Calculations on monoclinic LiTaO3 (lithium tantalum oxide) (C2/c) (biaxially strained by -2% in the (100) plane) with DFT (PBE) yield a maximum distance from Li to its first-shell neighbors of 2.177 Å and an εzz (z normal to the (100) plane) of 1.361 %.
With PET-OMAD-S (machine-learned potential), we obtain for monoclinic Sn2GeAs4 (P21/m) an average volume per atom of 29.1 Å3/atom.
Experiment gives unstrained LiBO2 (P21/c) a volume of 9.26 Å³/atom (diffraction). Calculations on monoclinic LiBO2 (P21/c) (-0.75% uniaxial deformation along [001]) with CHGNet 0.3.0 (machine-learned potential) (remark: doubtful: it relaxed to a cell whose proportions differ from the given one's by over 8%) yield an average volume per atom of 9.9 Å3/atom.
Calculations on monoclinic MnNbSi2 (manganese niobium silicide) (P21) with DFT (r2SCAN) yield an average DOS within approximately ±0.2 eV of the Fermi level of 0.433 states/eV per atom, a spin polarization ratio near the Fermi energy of 11.41 % and a maximum local spin moment of 2.449 μB.
With DFT (PBE), we obtain for tetragonal NbO2 (niobium oxide) (P42/mnm) (same cell size and shape as RuO2) an average DOS within approximately ±0.2 eV of the Fermi level of 0.696 states/eV per atom.
Calculations on monoclinic In8N5As3 (Pm) with DFT (LDA) yield a calculated band gap of 0.00 eV.
With DFT (PBE), we obtain for monoclinic PdNiGeSi (Pm) (biaxially strained by +3% in the (001) plane) an average volume per atom of 15.0 Å3/atom.
Measurements on KNaTe (Pnma) find a volume of 33.78 Å³/atom (diffraction). Calculations on orthorhombic KNaTe (potassium sodium telluride) (Pnma) with MACE-MPA-0 (machine-learned potential) yield an average volume per atom of 34.3 Å3/atom.
Calculations on monoclinic Li2Ti2CrO7 (lithium titanium chromium oxide) (P21/m) with PBE+U yield a heat of formation of -2.83 eV/atom.
Calculations on a free-standing 2D crystal of VSe2 (vanadium selenide) with DFT (LDA) yield a magnetic moment of 0.00 Bohr magnetons per atom.
With DFT (PBEsol), we obtain for monoclinic FeCo2PtB4 (iron cobalt platinum boride) (Pm) (same cell size and shape as FeCo2NiB4) an avg. NN distance rNN of 1.933 Å and a mean bond length between the Pt site and its 7 nearest neighbours of 2.180 Å.
With DFT (PBEsol), we obtain for calcite-type CrBO3 (remark: without LO-TO splitting) an ω_max(Γ) of 1239 cm-1.
Calculations on Ga5P4As (I-4) with PET-OMat-S+D3(BJ) (machine-learned potential) yield a VRH shear modulus G of 48.38 GPa, an isotropic Young's modulus in the Voigt–Reuss–Hill (VRH) scheme of 120.3 GPa, a second-order elastic constant C11 of 132.6 GPa, a second-order elastic constant C12 of 44.98 GPa, a second-order elastic constant C13 of 55.95 GPa and a second-order elastic constant C33 of 122.5 GPa.
Calculations on MgZn2O3 (P3m1) with DFT (PBEsol) yield a lattice parameter along the a axis of 3.254 Å, a c-axis lattice parameter of 15.52 Å, a density of 4.737 g/cm^3, an avg. NN distance rNN of 1.973 Å, a shortest bond length from Zn to its first coordination sphere of 1.975 Å and a maximum distance from Zn to its first-shell neighbors of 1.989 Å.
With revPBE, we obtain for orthorhombic PtSi (Pnma) (+1% uniaxial deformation along [001]) an average DOS within approximately ±0.2 eV of the Fermi level of 0.259 states/eV per atom, an energy relative to the unstrained structure of 0.940 meV/atom and a tension-positive uniaxial stress of 1.738 GPa.
With CHGNet 0.3.0 (machine-learned potential), we obtain for SnGeO4 (Cmmm) a B0 of 180 GPa.
Calculations on KScZr2O6 (P4/mmm) with MACE-MPA-0 (machine-learned potential) yield an average volume per atom of 14.1 Å3/atom.
Calculations on trigonal ordered Cd0.5Zn0.5O (P3m1) (biaxially strained by +1.5% in the (0001) plane) with DFT (PBEsol) yield an εzz (z normal to the (0001) plane) of -1.555 %.
With PBE+U, we obtain for MnCr2Se2O10 (C2/m) a heat of formation of -1.46 eV/atom.
With PBE+D3(BJ), we obtain for perovskite KMgF3 (Pm-3m) a heat of formation of -3.37 eV/atom.
Calculations on rhombohedral CdCrSSe (R3m) with SevenNet-0 (machine-learned potential) (remark: doubtful: it relaxed to a cell whose proportions differ from the given one's by over 8%) yield a highest Gamma-point phonon wavenumber of the calculated cell of 271.0 cm-1.
Calculations on tetragonal LaYSc2O6 (lanthanum yttrium scandium oxide) (P4/mmm) with DFT (r2SCAN) yield an electron band mass of 0.63 m_0.
Experimentally, unstrained LiNbO3 (R-3c) has a = 5.138, c = 13.499 Å (diffraction). Experimentally, unstrained LiNbO3 (trigonal, R3c) has a density of 4.64 g/cm³ (X-ray density). With DFT (PBE), we obtain for paraelectric LiNbO3 (R-3c) (biaxially strained by -0.5% in the (0001) plane) a lattice parameter along the a axis of 5.196 Å, a c-axis lattice parameter of 13.83 Å, a density of 4.554 g/cm^3, an avg. NN distance rNN of 1.975 Å, a shortest bond length from Li to its first coordination sphere of 1.971 Å and a maximum distance from Li to its first-shell neighbors of 1.971 Å.
Experiment gives La2O3 (Ia-3) a volume of 18.62 Å³/atom (diffraction). Calculations on hexagonal La2O3 (P-3m1) with PET-OMAD-S (machine-learned potential) (remark: doubtful: it relaxed to a cell whose proportions differ from the given one's by over 8%) yield an average volume per atom of 15.8 Å3/atom.